Calculated properties

NbW2Mo8 in C2/m / PBEsol / mean density of states in a window of roughly ±0.4 eV centred on E_F 0.566 states/eV per atom
Fe8Au in Immm, spin-polarized, FM / PBEsol / mean density of states in a window of roughly ±0.4 eV centred on E_F 0.915 states/eV per atom / spin polarization around the Fermi energy -13.33 % / largest on-site spin moment 2.481 μ_B
NbVS2Se2 in P-3m1, ISPIN = 1 / PBEsol / mean density of states in a window of roughly ±0.4 eV centred on E_F 0.619 states/eV per atom
Nb2IrAl3 in P63/mmc / r2SCAN-L / mean density of states in a window of roughly ±0.4 eV centred on E_F 0.550 states/eV per atom
ZrCo6Pb4Si2 in P-6m2 / r2SCAN / mean density of states in a window of roughly ±0.4 eV centred on E_F 0.770 states/eV per atom
HfNbS4 in P-3m1, ε_[1-100] = +2.4%, uniaxial / LDA (VWN) / mean density of states in a window of roughly ±0.4 eV centred on E_F 0.373 states/eV per atom
Rh6CoNiAl8 in I4/mmm, -1.5% (001) biaxial strain / AM05 / mean density of states in a window of roughly ±0.4 eV centred on E_F 0.369 states/eV per atom
TiAu4Zn3 in Cmmm / LDA / mean density of states in a window of roughly ±0.4 eV centred on E_F 0.487 states/eV per atom
MnOsCo6Ga4 in I4/mmm / PBEsol / mean density of states in a window of roughly ±0.4 eV centred on E_F 0.892 states/eV per atom / spin polarization around the Fermi energy 8.34 % / largest on-site spin moment 2.006 μ_B
CoPt2Ni9 in P-3m1, (0001) in-plane biaxial strain of +1%, no out-of-plane cell relaxation / r2SCAN / mean density of states in a window of roughly ±0.4 eV centred on E_F 0.905 states/eV per atom / spin polarization around the Fermi energy -65.97 % / largest on-site spin moment 2.022 μ_B / E_strain 3.567 meV per atom / average of the two in-plane principal stresses (tension taken as positive) 4.917 GPa
CrPt5 in Pm, on the lattice of CrAu5 / PBEsol / mean density of states in a window of roughly ±0.4 eV centred on E_F 1.395 states/eV per atom / largest on-site spin moment 2.886 μ_B
PdNi5Te6Se2 in R3m, -1% (0001) biaxial strain / r2SCAN / mean density of states in a window of roughly ±0.4 eV centred on E_F 0.575 states/eV per atom / E_strain 1.725 meV per atom / average of the two in-plane principal stresses (tension taken as positive) -1.177 GPa
HfMn2Hg3 in P4/mmm / HSE06 / mean density of states in a window of roughly ±0.4 eV centred on E_F 0.461 states/eV per atom / largest on-site spin moment 4.609 μ_B
NbZr5N5 in C2/m / LDA / mean density of states in a window of roughly ±0.4 eV centred on E_F 0.434 states/eV per atom
U2RhIn8 in P4/mmm / HSE06 (remark: not the ground state) / mean density of states in a window of roughly ±0.4 eV centred on E_F 0.316 states/eV per atom / spin polarization around the Fermi energy -5.81 % / largest on-site spin moment 2.586 μ_B [lab value: ordered moment = 1.7 μB (single crystal, for U, single-crystal neutron diffraction)]
Hf4Mn2Ir4NiPtAl4 in I-42m / HSE06 / mean density of states in a window of roughly ±0.4 eV centred on E_F 0.222 states/eV per atom
Ca2Ru3O8 in C2/m / PBEsol / mean density of states in a window of roughly ±0.4 eV centred on E_F 0.624 states/eV per atom / spin polarization around the Fermi energy -13.60 % / arithmetic mean of the Voigt and Reuss shear moduli 50.60 GPa / VRH Young's modulus 136.2 GPa / largest on-site spin moment 0.329 μ_B / Poisson's ratio from the Hill-averaged bulk and shear moduli 0.345
Ba5As3 in P63/mcm / PBEsol / mean density of states in a window of roughly ±0.4 eV centred on E_F 0.436 states/eV per atom
ordered Hf2Fe2AuRhAl0.5In1.5 in Fmm2 / PBEsol (remark: doubtful) / mean density of states in a window of roughly ±0.4 eV centred on E_F 0.682 states/eV per atom / spin polarization around the Fermi energy -19.86 % / largest on-site spin moment 1.747 μ_B
Y2NiPdAs2 in Pmc21, ε_[010] = -0.8%, uniaxial / PBEsol / mean density of states in a window of roughly ±0.4 eV centred on E_F 0.389 states/eV per atom / E_strain 0.520 meV per atom / uniaxial normal stress (compression negative) -0.946 GPa
CaMgAg3AuIn2 in R-3m / r2SCAN / mean density of states in a window of roughly ±0.4 eV centred on E_F 0.301 states/eV per atom
Sn4SbAs2 in C2 / PBEsol / mean density of states in a window of roughly ±0.4 eV centred on E_F 0.437 states/eV per atom / energy difference ΔE with respect to the I-42m ordered configuration 23.57 meV per atom
Ca2Ag8BiSb in P-4m2 / LDA / mean density of states in a window of roughly ±0.4 eV centred on E_F 0.340 states/eV per atom
Al3In4N4P3 in Imm2 / rev-vdW-DF2 / mean density of states in a window of roughly ±0.4 eV centred on E_F 0.070 states/eV per atom
W4Cr9 in R-3m, -0.8% (0001) biaxial strain / r2SCAN / mean density of states in a window of roughly ±0.4 eV centred on E_F 1.018 states/eV per atom / E_strain 2.835 meV per atom / average of the two in-plane principal stresses (tension taken as positive) -4.373 GPa
niobium carbide in Immm, at the lattice parameters of NbB / r2SCAN / mean density of states in a window of roughly ±0.4 eV centred on E_F 0.387 states/eV per atom / arithmetic mean of the Voigt and Reuss shear moduli 208.6 GPa / VRH Young's modulus 503.5 GPa / Poisson's ratio from the Hill-averaged bulk and shear moduli 0.207 / aggregate compressional wave velocity V_P 8.609 km s⁻¹ / transverse sound velocity v_t of the polycrystalline aggregate 5.234 km s⁻¹ [lab value: unstrained NbC (Fm-3m): shear modulus = 167 GPa (average shear modulus), Young's modulus = 580 GPa, Poisson's ratio = 0.227]
Fe2CoPd9 in P4/mmm / r2SCAN / mean density of states in a window of roughly ±0.4 eV centred on E_F 0.698 states/eV per atom / spin polarization around the Fermi energy -49.47 % / largest on-site spin moment 3.638 μ_B
TiCoIrAl in P4222 / PBEsol / mean density of states in a window of roughly ±0.4 eV centred on E_F 0.571 states/eV per atom / spin polarization around the Fermi energy 20.58 % / arithmetic mean of the Voigt and Reuss shear moduli 87.58 GPa / VRH Young's modulus 230.8 GPa / elastic constant C11 285.4 GPa / elastic constant C12 175.7 GPa
HfCoGe in Pnma, (001) in-plane biaxial strain of +2.4%, no out-of-plane cell relaxation / PBEsol (remark: doubtful: the average over energy may be far from the value at the Fermi level itself, and can even change the other way) / mean density of states in a window of roughly ±0.4 eV centred on E_F 0.714 states/eV per atom
Y3As2Bi in P-3m1, P3m1 configuration, 17% heteroatomic pairs / HSE06 (remark: doubtful: a label or description may not fit the structure that was computed) / mean density of states in a window of roughly ±0.4 eV centred on E_F 0.105 states/eV per atom
Mn2Fe4PdNi5 in Pmm2 / r2SCAN (remark: doubtful: it relaxed to a cell whose proportions differ from the given one's by over 8%) / mean density of states in a window of roughly ±0.4 eV centred on E_F 0.588 states/eV per atom / spin polarization around the Fermi energy -50.67 % / largest on-site spin moment 3.890 μ_B
MnPt9Au2 in P4/mmm, -1.5% (100) biaxial strain / PBEsol / mean density of states in a window of roughly ±0.4 eV centred on E_F 0.969 states/eV per atom / spin polarization around the Fermi energy 8.45 % / largest on-site spin moment 3.633 μ_B / E_strain 5.666 meV per atom / average of the two in-plane principal stresses (tension taken as positive) -4.121 GPa